First-principles data

## Au₃CuSn₂Sb₂ (P2/m), m/n superlattice, m = 1, n = 1
PBE+D3(BJ) results
mean atomic volume: 22.0 A^3/atom

## ordered Zr₀.₅Ti₀.₅N (P4/nmm), m/n superlattice, m = 4, n = 4
PBE results
mean atomic volume: 11.0 A^3/atom

## Sn₂S₂TeSe (P3m1), m/n superlattice, m = 1, n = 1
PBE+D3(BJ) results
mean atomic volume: 25.3 A^3/atom

## LaYRh2As2 (Imm2), 1 + 1 superlattice
r2SCAN results
mean atomic volume: 21.0 A^3/atom

## cubic KTaO₃
PBE results
mean atomic volume: 13.1 A^3/atom
experiment: volume 12.69 Å³/atom (298 K, diffraction)

## MgGeAsP (P-4), 2 + 2 superlattice
MACE-MPA-0 (machine-learned potential) results
mean atomic volume: 23.9 A^3/atom

## NiMn (P-6m2)
MEAM (force field) results
mean atomic volume: 11.7 A^3/atom
experiment: NiMn (P4/mmm): volume 11.89 Å³/atom (diffraction)

## BaSrO4 (P4/mmm), 1 + 1 superlattice
r2SCAN results
mean atomic volume: 15.4 A^3/atom

## Cu₂ScGaO₄ (P-3m1), m/n superlattice, m = 1, n = 1
PBEsol results
mean atomic volume: 11.8 A^3/atom

## CoPdPtNi₂ (Pc), m/n superlattice, m = 2, n = 2
EAM (force field) results
mean atomic volume: 12.6 A^3/atom

## GaSb
PBEsol results
mean atomic volume: 28.5 A^3/atom

## AlAg (P4/nmm)
PBEsol results
mean atomic volume: 16.2 A^3/atom
experiment: AlAg (R-3m): volume 17.18 Å³/atom (diffraction)